DFT results

Formula, Case, Theory, Remark, Maximum zone-center phonon frequency (no LO-TO splitting) [cm-1], expt.
tetragonal zircon bismuth vanadate, +0.75% biaxial strain in the (001) plane, PET-OMAD-S (machine-learned potential), without LO-TO splitting, 842, unstrained BiVO4 (I41/amd): highest zone-centre phonon 858 cm⁻¹ (Raman)